DFT results

crystal & symmetry & case & method & average volume per atom [Å^3/atom] & expt. \\
\hline
Zr2VRe3 & P63/mmc & - & r²SCAN & 17.1 & - \\
La2Cu2O5 & Pbam & - & r²SCAN & 12.4 & volume 12.52 Å³/atom (296 K, diffraction) \\
Na4Ti5O12 & P-3 & - & r²SCAN & 11.1 & Na4Ti5O12 (P3): volume 11.15 Å³/atom (295 K, diffraction) \\
Gd$_6$O$_7$Se$_2$ & P$\bar{3}$m1 & - & PBE & 16.9 & - \\
Co$_4$H & Pm$\bar{3}$m & - & r²SCAN & 9.0 & - \\
Ba3In2Sn2 & Immm & - & r²SCAN & 38.5 & - \\
NaCuO2 & C2/m & - & r2SCANh & 11.2 & volume 11.44 Å³/atom (diffraction) \\
NaCu$_5$S$_3$ & P6$_3$22 & - & PBE & 16.7 & - \\
HgIn$_2$S$_4$ & P$\bar{4}$2c & - & r²SCAN & 26.0 & HgIn2S4 (Fd-3m): volume 22.57 Å³/atom (diffraction) \\
Ta2H & R3 & - & r²SCAN & 13.1 & - \\
CrCoBe$_4$ & F$\bar{4}$3m & - & r²SCAN & 8.8 & - \\
NaVCl$_3$ & Pnnm & - & PBE & 25.2 & - \\
LaYMn$_2$O$_6$ & R3 & - & r²SCAN & 11.7 & - \\
CrZnSbTe & P6$_3$mc & - & r²SCAN & 25.0 & - \\
S$_2$I & Pban & - & r2SCAN+D4 & 40.5 & - \\
CoInO$_3$ & P6$_3$mc & - & r2SCAN+U & 11.3 & - \\
Cs2Ag2F5 & P4/mmm & - & r2SCAN+rVV10 & 19.2 & - \\
Li$_{10}$Cu$_2$BN$_5$ & C2/m & - & r²SCAN & 12.3 & - \\
Cs$_2$NiSb$_2$ & Pnma & - & r²SCAN & 40.3 & - \\
NiF$_3$ & R$\bar{3}$ & - & r2SCAN+rVV10 & 10.3 & - \\
Si4(NH3)H3NBr8 & P1 & no spin & r2SCAN+D4 & 25.4 & - \\
BaMgAs$_2$S$_5$ & C2 & - & r2SCAN+rVV10 & 26.4 & - \\
Cs$_2$LuScO$_4$ & P$\bar{3}$m1 & - & r²SCAN & 16.9 & - \\
NbRh$_2$Zn & Fm$\bar{3}$m & - & r²SCAN & 14.6 & - \\